Computed values

| compound | symmetry | case | method | result | experiment |
|---|---|---|---|---|---|
| intermetallic IrCuAl2 | P4/mmm | (100) in-plane biaxial strain of -1% | PET-OMat-S (machine-learned potential) | lowest zone-center optical phonon frequency (negative if imaginary) 114.4 cm-1 | - |
| CdFeOS | R3m | -1.5% strain along the [0001] axis, no transverse cell relaxation | PBEsol | mean Fermi speed 1.893 10⁵ m/s; spin polarisation of the electronic states near the Fermi level -53.21 %; largest on-site spin moment 3.252 μ_B; E(ε) − E(0) 1.805 meV per atom; uniaxial stress (+ tensile, − compressive) -2.719 GPa | - |
| AsBrCaCd | Pmm2 | at a pressure of 1 GPa | PBE | distance from Cd to its farthest first-shell neighbor 2.559 angstrom; ΔV/V_0 -5.654 % | - |
| ordered Ge0.625Si0.375 | P3m1 | (0001) in-plane biaxial strain of +1% | Tersoff (force field) | atomic volume 21.9 Å^3/atom | - |
| intermetallic Fe2PtPd | Pmmm | - | PBEsol | near-Fermi-level density of states (DOS, window half-width ≈ 0.2 eV) 0.643 states/eV per atom; mean Fermi speed 4.472 10⁵ m/s; spin polarisation of the electronic states near the Fermi level -45.61 %; largest on-site spin moment 2.851 μ_B | - |
| MoSSe | P-3m1 | +4.5% [0001] uniaxial strain | PBE0 | calculated VBM–CBM gap 2.06 eV | MoSSe (P3m1): optical gap 1.68 eV (film, 1 layer, photoluminescence) |
| bismuth indate (BiInO3) | Pnma | - | PBE | distance from Bi to its farthest first-shell neighbor 2.287 angstrom | - |
| Li4Co3Sn5O16 (lithium cobalt tin oxide) | Cm | - | PBE+U | largest on-site spin moment 3.070 μ_B | - |